Simulation summary

[r2SCAN+rVV10] Na2TcCl6 [R-3]: max. atomic moment = 2.06 μ_B, net magnetization = 0.00 T, min(E_non-FM) − EFM = -7.3 meV per magnetic atom
[DFT (PBE)] tetragonal LiCrF4 [I4_1md, tetragonal]: max. atomic moment = 2.33 μ_B, net magnetization = 0.53 T, min(E_non-FM) − EFM = 1 meV per magnetic atom
[r2SCAN+U] Sr2FeO2(BO3) [Ima2]: max. atomic moment = 3.90 μ_B, net magnetization = 0.00 T, min(E_non-FM) − EFM = -202 meV per magnetic atom
[r2SCAN+U+rVV10] rhombohedral Rb2AgFeCl6 [R-3m, rhombohedral]: max. atomic moment = 4.07 μ_B, net magnetization = 0.00 T, min(E_non-FM) − EFM = -20 meV per magnetic atom
[r2SCAN meta-GGA] hexagonal LiOsO3 [P6_3, hexagonal]: max. atomic moment = 1.11 μ_B, net magnetization = 0.00 T
[r2SCAN+U] orthorhombic RbSm2NiO5 [Pnma, orthorhombic] (remark: 4f moments left out; the magnetic order is undecided): max. atomic moment = 0.99 μ_B, net magnetization = 0.09 T, min(E_non-FM) − EFM = -0.1 meV per magnetic atom
[r2SCAN+U] rhombohedral RaFeO3 [R-3m, rhombohedral]: max. atomic moment = 3.75 μ_B, net magnetization = 0.42 T, magnitude of the spin polarization at the Fermi level = 100 %, min(E_non-FM) − EFM = -19 meV per magnetic atom
[r2SCAN+rVV10] CuI2 [P-3m1]: max. atomic moment = 0.35 μ_B, net magnetization = 0.13 T, magnitude of the spin polarization at the Fermi level = 92 %, min(E_non-FM) − EFM = 4 meV per magnetic atom
[r2SCAN meta-GGA] U3Sb4 [I-43d]: max. atomic moment = 2.46 μ_B, net magnetization = 0.14 T, magnitude of the spin polarization at the Fermi level = 5 %, min(E_non-FM) − EFM = -25 meV per magnetic atom; vs measured: ordered moment 2.36 μB (Th3P4 type, for U, U5-6 sites, net moment along [001]), saturation moment per atom 0.669 μB (Th3P4 type)
[r2SCAN+U] monoclinic MgV3O4 [C2/m, monoclinic]: max. atomic moment = 2.19 μ_B, net magnetization = 0.00 T, min(E_non-FM) − EFM = -291 meV per magnetic atom
[r2SCAN meta-GGA] trirutile V2WO6: max. atomic moment = 1.42 μ_B, net magnetization = 0.00 T, min(E_non-FM) − EFM = -25 meV per magnetic atom; vs measured: ordered moment 0.9 μB (for V, neutron powder diffraction)
[r2SCAN+U] cubic HeFe2F6 [Fm-3m, cubic]: max. atomic moment = 4.08 μ_B, net magnetization = 0.00 T, min(E_non-FM) − EFM = -173 meV per magnetic atom
[DFT (PBE)] rhombohedral Cs2RbGdI6 [R3, rhombohedral]: max. atomic moment = 6.91 μ_B, net magnetization = 0.14 T, min(E_non-FM) − EFM = 0.0 meV per magnetic atom
[r2SCAN meta-GGA] CeBeSi2 [Cmcm]: max. atomic moment = 0.70 μ_B, net magnetization = 0.00 T, magnitude of the spin polarization at the Fermi level = 0.0 %, min(E_non-FM) − EFM = -4 meV per magnetic atom
[r2SCAN meta-GGA] KCrS2 [R-3m]: max. atomic moment = 2.85 μ_B, net magnetization = 0.43 T, min(E_non-FM) − EFM = -0.2 meV per magnetic atom; vs measured: ordered moment 3.04 μB (for Cr, powder neutron diffraction)
[r2SCAN+U] triclinic FeCrVO7 [P1, triclinic]: max. atomic moment = 3.94 μ_B, net magnetization = 0.00 T, min(E_non-FM) − EFM = -8 meV per magnetic atom
[r2SCAN+rVV10] orthorhombic NiSeCl [Pmmn, orthorhombic]: max. atomic moment = 0.52 μ_B, net magnetization = 0.00 T, magnitude of the spin polarization at the Fermi level = 0.0 %, min(E_non-FM) − EFM = -19 meV per magnetic atom
[r2SCAN+U] tetragonal AgNiFeF6 [P4_2/mmc, tetragonal]: max. atomic moment = 4.05 μ_B, net magnetization = 0.00 T, min(E_non-FM) − EFM = -111.6 meV per magnetic atom
[r2SCAN meta-GGA] orthorhombic BeFe2O4 [Pnma, orthorhombic]: max. atomic moment = 3.86 μ_B, net magnetization = 0.00 T, min(E_non-FM) − EFM = -222 meV per magnetic atom
[r2SCAN meta-GGA] tetragonal NiPd2Au [P4/mmm, tetragonal]: max. atomic moment = 1.02 μ_B, net magnetization = 0.00 T, magnitude of the spin polarization at the Fermi level = 0.0 %, min(E_non-FM) − EFM = -14 meV per magnetic atom
[r2SCAN+U] trigonal CsBaCrF6 [P3m1, trigonal] (remark: the magnetic order is undecided): max. atomic moment = 2.40 μ_B, net magnetization = 0.25 T, min(E_non-FM) − EFM = 0.0 meV per magnetic atom
[r2SCAN+rVV10] tetragonal ThMn4P2 [P4_2/mnm, tetragonal]: max. atomic moment = 3.12 μ_B, net magnetization = 0.00 T, magnitude of the spin polarization at the Fermi level = 0.0 %, min(E_non-FM) − EFM = -99 meV per magnetic atom
[r2SCAN meta-GGA] tetragonal NpPt2Ge2 [P4/nmm, tetragonal]: max. atomic moment = 3.80 μ_B, net magnetization = 0.00 T, magnitude of the spin polarization at the Fermi level = 0.0 %, min(E_non-FM) − EFM = -8 meV per magnetic atom
[r2SCAN meta-GGA] Pd(BF4)F [Cmcm]: max. atomic moment = 1.26 μ_B, net magnetization = 0.00 T, min(E_non-FM) − EFM = -275 meV per magnetic atom
[r2SCAN+U+rVV10] orthorhombic MnTiBr5 [C222_1, orthorhombic]: max. atomic moment = 4.52 μ_B, net magnetization = 0.00 T, min(E_non-FM) − EFM = -8 meV per magnetic atom
[r2SCAN+rVV10] monoclinic Mn2ZnAs2 [Cm, monoclinic]: max. atomic moment = 4.17 μ_B, net magnetization = 0.00 T, min(E_non-FM) − EFM = -230 meV per magnetic atom
[r2SCAN+U] monoclinic Li4Co5O10 [C2/m, monoclinic]: max. atomic moment = 1.02 μ_B, net magnetization = 0.00 T, min(E_non-FM) − EFM = -15 meV per magnetic atom
[r2SCAN meta-GGA] cubic Hf2CoOs [Fm-3m, cubic]: max. atomic moment = 1.48 μ_B, net magnetization = 0.18 T, magnitude of the spin polarization at the Fermi level = 62 %, min(E_non-FM) − EFM = 45 meV per magnetic atom
[r2SCAN+U] monoclinic AgMn3O6 [P2/m, monoclinic]: max. atomic moment = 3.29 μ_B, net magnetization = 0.09 T, min(E_non-FM) − EFM = -15 meV per magnetic atom
[r2SCAN+U] rhombohedral Ni6MnO7 [R-3m, rhombohedral]: max. atomic moment = 4.18 μ_B, net magnetization = 0.00 T, min(E_non-FM) − EFM = -106 meV per magnetic atom
[r2SCAN+U] Mo7O(P2O7)6 [Amm2]: max. atomic moment = 1.66 μ_B, net magnetization = 0.22 T
[r2SCAN meta-GGA] orthorhombic GdTe2 [Immm, orthorhombic]: max. atomic moment = 7.04 μ_B, net magnetization = 0.00 T, magnitude of the spin polarization at the Fermi level = 0.0 %, min(E_non-FM) − EFM = -2 meV per magnetic atom